| Formula | Symmetry | System | Method | Remark | Result | measured |
|---|---|---|---|---|---|---|
| Nb6OsPd | Pm-3 | - | r²SCAN | - | enthalpy of formation -0.24 eV per atom | - |
| zincblende BePo | - | - | AFQMC on the volume (with the RPA's size correction) | - | V_0 (AFQMC) 24.50 Å^3/atom; relative AFQMC correction to the equilibrium volume -3.1 %; auxiliary-field QMC bulk modulus B 60 GPa | - |
| ordered Mg0.8Hg0.2S | I-4, No. 82 | - | HSE06 | - | calculated band-gap energy 3.42 eV | - |
| Ba4Nb3O10 | I4/mmm, No. 139 | - | r²SCAN | - | elongation of the Wulff polyhedron 1; ECS flatness 2.242; Wulff area fraction of the main facet family 54 %; average surface energy γ_avg of the Wulff particle 0.82 J/m2; formation energy at a particle size of 5 nm -2.969 eV per atom; equilibrium morphology sphericity 0.80 | - |
| Sr3IrO6(011) surface | P21/c, No. 14 | - | r²SCAN+rVV10 | - | E_surf 1.24 J/m2 | - |
| ZrNi2Si2 | I4/mmm | interstitial Br | r²SCAN | with the framework broken | binding energy of an extra bromine atom to the host lattice -6.72 eV | - |
| Ti5GaSb2(111) surface | I4/mcm, No. 140 | - | r²SCAN | - | work function φ 4.01 eV | - |
| Ru5Ir | P-62m, No. 189 | - | r²SCAN | - | enthalpy of formation -0.04 eV per atom | - |
| fayalite (Fe2SiO4) | - | - | HSE06 | - | enthalpy of formation -2.17 eV per atom | formation enthalpy -1480 kJ/mol, or -2.191 eV/atom (orthorhombic) |
| Zn15SnGe16O48 | R3, No. 146 | - | r²SCANh | - | enthalpy of formation -1.74 eV per atom | - |
| LiAuS(011) surface | Fddd, No. 70 | - | r²SCAN+rVV10 | - | IP 5.12 eV | - |
| Ag8Zn16B8O31Se | Cm, No. 8 | - | r²SCANh | - | enthalpy of formation -1.60 eV per atom | - |
| MgC2 | P42/mnm | - | r²SCAN | - | incompressibility 83 GPa | - |
| Cu2InAlTe2Se2 | C2 | - | HSE06 | - | calculated band-gap energy 1.29 eV | - |
| Y3VO6 | Cmc21, No. 36 | - | HSE06 | - | calculated band-gap energy 3.08 eV | - |
| LaP5 | P21/m, No. 11 | - | HSE06 | - | calculated band-gap energy 0.44 eV | - |
| SrCu4P3 | P4/mmm | - | r²SCAN+rVV10 | - | total magnetic moment per atom 0.00 Bohr magnetons per atom | - |
| tetragonal perovskite TiSnO3 | P4mm | - | HSE06 | - | calculated band-gap energy 2.13 eV | TiSnO3 (R-3): band gap 1.82 eV (powder, diffuse reflectance) |
| SrBiSbO6 | P312, No. 149 | - | an optimally tuned hybrid with spin-orbit coupling | - | calculated band-gap energy 4.08 eV | - |
| MgNi3Rh3P4 | P-6m2 | - | GGA-PBEsol | - | enthalpy of formation -0.72 eV per atom | - |
| Sc3Rh4Ga | R-3m, No. 166 | - | r²SCAN | - | calculated band-gap energy 0.00 eV | - |
| Dy13Tl2 | C2/m | - | r²SCAN | - | density ρ 9.33 g/cm^3; total DOS at the Fermi energy 1.08 per eV per atom | - |
| Ag2HgGeSeS3 | Pc, No. 7 | - | the study of doping limits (r²SCAN, against HSE06's band edges) | - | VBM-referenced Fermi energy at the hole-doping limit 0.37 eV; n-type Fermi-level limit below E_C 0.272 eV | - |
| Y6Cu2Ag | Immm | - | r²SCAN+rVV10 | - | G 21 GPa; Young modulus 56 GPa | - |
| Pb3O5 | Cmce | (010) surface | r²SCAN | with the H2O split | adsorption energy of H2O at a cation site -1.17 eV | - |
| Ca2Ge3O8 | C2/m, No. 12 | - | HSE06 | - | calculated minimum vertical gap between the valence and conduction bands 5.38 eV | - |
| Ce4GeTe3 | I4/mmm, No. 139 | - | r²SCAN+rVV10 | - | density ρ 6.58 g/cm^3; E_compound − E_competing phases 23 meV per atom; cohesive energy E_c 5.15 eV per atom; total DOS at the Fermi energy 0.58 per eV per atom | - |
| ferroelectric BaAl2O4 | - | Be interstitial (Be_i) | r²SCAN, against HSE06's band edges | - | donor depth below E_c 0.66 eV; ionisation energy of the defect's deepest level with respect to the closer band edge 0.66 eV | - |
| CaLa2Zn8 | Immm, No. 71 | - | r²SCAN+rVV10 | - | total magnetic moment per atom 0.00 Bohr magnetons per atom | - |
| MnGe2 | I4/mcm, No. 140 | isolated Li solute atom | r²SCAN | - | Li solution energy E_sol -0.33 eV; enthalpy of solution of Li at saturation 0.28 eV; Li-induced volume change per dopant atom 4.1 Å3 | - |
| TeSe2 | C2, No. 5 | - | G0W0 with spin-orbit coupling | - | calculated band-gap energy 1.09 eV | - |
| Ba2Sr2As2O | I4/mmm, No. 139 | - | r²SCAN | - | G 31 GPa; Young modulus 76 GPa | - |